Task: estimate the r2SCAN+rVV10 result for BiIMnSe₂ in C2/m, monoclinic.
Answer: formation energy -0.66 eV/atom

Q: What does optB86b-vdW give for simple cubic P?
A: The formation energy is 0.07 eV/atom.
Experimentally, P (red) has a formation enthalpy of -18.4 kJ/mol, or -0.191 eV/atom (298 K).

Task: estimate the PBE result for NaCrS2 in R3m.
Answer: formation energy -0.95 eV/atom

Q: What does r²SCAN give for Co₁₅Ni₂Th₂ in R3̄m, rhombohedral?
A: The formation energy is -0.07 eV/atom.

Q: What does r²SCAN give for ScPd2Hg in Fm-3m?
A: The formation energy is -0.68 eV/atom.

Task: estimate the r2SCAN+rVV10 result for Ge2SeS in R3m.
Answer: formation energy -0.25 eV/atom

Q: What does r²SCAN give for Na₅NiS₄ in P2₁/m, monoclinic?
A: The formation energy is -1.01 eV/atom.

Task: estimate the PBE result for rock-salt EuS.
Answer: formation energy -2.19 eV/atom
Experimentally, it has a formation enthalpy of -106.7 kcal/mol (298 K).

Task: estimate the r²SCAN result for Cu₂LiO₃ in C2/m, monoclinic.
Answer: formation energy -1.07 eV/atom

Task: estimate the r²SCAN result for NaCuNiF6 in R3.
Answer: formation energy -2.20 eV/atom

Task: estimate the r2SCAN+rVV10 result for orthorhombic Se₂Si.
Answer: formation energy -0.49 eV/atom
In experiments on it, the formation enthalpy is -180 kJ/mol (298 K, thermochemical tables).

Task: estimate the r²SCAN result for Eu₂O₁₀RbTa₃ in P4/mmm, tetragonal.
Answer: formation energy -3.17 eV/atom

Task: estimate the HSEsol result for AlCNSi in P3m1, trigonal.
Answer: formation energy -0.93 eV/atom

Task: estimate the r2SCAN+U result for Cl₆Mn₂Ni in P2/m, monoclinic.
Answer: formation energy -1.40 eV/atom

Task: estimate the PBE result for S₁₂Sn₂Zr₅ in P3̄m1, trigonal.
Answer: formation energy -1.31 eV/atom

Task: estimate the r2SCAN+rVV10 result for Cl₂S₆VW₃ in P3m1, trigonal.
Answer: formation energy -1.09 eV/atom

Task: estimate the PBE result for cubic Laves phase Fe₂Np.
Answer: formation energy 0.01 eV/atom

Q: What does r2SCAN+U give for Cs₄F₁₀Fe₃ in Cmce, orthorhombic?
A: The formation energy is -2.78 eV/atom.

Task: estimate the r²SCAN result for Ge₂MnPd₃ in Pnma, orthorhombic.
Answer: formation energy -0.47 eV/atom

Q: What does r2SCAN+rVV10 give for S₈Ta₃Ti in R3m, rhombohedral?
A: The formation energy is -1.23 eV/atom.

Q: What does r²SCAN give for CaCoGaSi in Cmcm, orthorhombic?
A: The formation energy is -0.50 eV/atom.

Q: What does r²SCAN give for FeNi₄Th in F4̄3m, cubic?
A: The formation energy is -0.17 eV/atom.

Task: estimate the HSEsol result for Br₄I₂LiNb in P1, triclinic.
Answer: formation energy -0.99 eV/atom

Q: What does r2SCAN+U give for SrCo(TeO3)2 in P21/c?
A: The formation energy is -1.66 eV/atom.